Compound, Space group, System, Functional, Remark, Result, measured
Ti3Al3C5, P63/mmc, -1% biaxial strain in the (0001) plane, PET-OMat-S (machine-learned potential), -, atomic volume 11 Å^3/atom, -
AuPZr2O6, "P4/mmm, No. 123", -, MACE-MPA-0 (machine-learned potential), without LO-TO splitting, highest-frequency Γ mode without LO–TO splitting 709 cm^-1, -
rock-salt SnAs, Fm-3m, +3.6% shear strain between [110] and [001], PBE, "doubtful: the k-mesh, or the interpolation on it, may be too coarse", strain energy per atom 2.726 meV/atom; τ_shear 0.944 GPa, -
SnZn2SiO6, "P2_1/c, No. 14", -, PBEsol, -, heat of formation -1.9 eV atom⁻¹, -
TiCdO2Se, "P4/mmm, No. 123", -, PBEsol, -, atomic volume 15 Å^3/atom, -
Hf2Zr3N5 (hafnium zirconium nitride), "C2/m, No. 12", -, PET-OMat-S (machine-learned potential), without LO-TO splitting, highest-frequency Γ mode without LO–TO splitting 502 cm^-1, -
Ge2Sc2SeTe4, "Cm, No. 8", -, PBEsol, -, average distance from the Sc site to its 6 nearest neighbors 2.877 angstrom, -
CaZn2As2, P-3m1, -, PBE, -, lowest zone-centre optic mode frequency (negative when imaginary) 79.95 cm^-1, -
NbTiO4 (niobium titanium oxide), "Pmn2_1, No. 31", -, MACE-MPA-0 (machine-learned potential), -, atomic volume 12 Å^3/atom, -
Cd4S2SeTe, "I-4m2, No. 119", -, MACE-MPA-0 (machine-learned potential), -, heat of formation -0.4 eV atom⁻¹, -
BiFe2AlO6 (bismuth iron aluminum oxide), "R3, No. 146", "biaxial ε_∥ = -1.6%, (0001) plane", PBE, -, atomic volume 11 Å^3/atom, -
SiGe3, "P-4m2, No. 115", -, GFN1-xTB (tight binding), -, bulk modulus 73 GPa, -
In4P3Sb, "Amm2, No. 38", -, SevenNet-0 (machine-learned potential), -, lowest zone-centre optic mode frequency (negative when imaginary) 45.16 cm^-1, -
WMo3N4 (tungsten molybdenum nitride), "Fmm2, No. 42", -, LAK, -, density of states within about 0.4 eV of the Fermi energy 0.524 states/eV per atom, -
Mo-Ru compound MoRu, "P-6m2, No. 187", +2% axial strain in the [11-20] direction, PBE, -, density of states within about 0.2 eV of the Fermi energy 0.975 states/eV per atom; average Fermi velocity 4.704 10⁵ m/s; strain energy per atom 4.979 meV/atom; uniaxial stress (tension positive) 4.870 GPa, -
rutile NbO2, -, -, PBE, -, density of states within about 0.2 eV of the Fermi energy 0.522 states/eV per atom, -
VO (vanadium oxide), "R-3m, No. 166", +0.5% axial strain in the [0001] direction, PBE, -, highest spin magnetic moment among all atomic sites 1.896 μ_B; strain energy per atom 0.093 meV/atom; uniaxial stress (tension positive) 0.917 GPa, -
Au-Cu-Co compound AuCu2Co, "F-43m, No. 216", -, rVV10, -, density of states within about 0.2 eV of the Fermi energy 1.553 states/eV per atom; average Fermi velocity 1.642 10⁵ m/s; spin polarization near the Fermi level -78.63 %; highest spin magnetic moment among all atomic sites 1.596 μ_B, -
Cu4Zn4AsP3, P-43m, +3% biaxial strain in the (001) plane, PET-OMAD-S (machine-learned potential), -, atomic volume 15 Å^3/atom, -
Sc4InAl3N8 (scandium indium aluminum nitride), "C2/m, No. 12", +1% axial strain in the [100] direction, PBEsol, -, electron effective mass m* 0.45 m₀, -
TiSnSe4 (titanium tin selenide), -, freestanding sheet, LDA, -, work function φ 5.8 eV, -
La-Tl compound La2Tl, "P6_3/mmc, No. 194", -, r2SCAN, -, heat of formation -0.4 eV atom⁻¹, -
Zn3CdS3Se, "Cm, No. 8", -, PBE, -, atomic volume 22 Å^3/atom, -
Ti-Au compound TiAu2, "I4/mmm, No. 139", "biaxial ε_∥ = -0.8%, (001) plane", r2SCAN, -, atomic volume 17 Å^3/atom, unstrained TiAu2 (I4/mmm): volume = 16.74 Å³/atom (diffraction)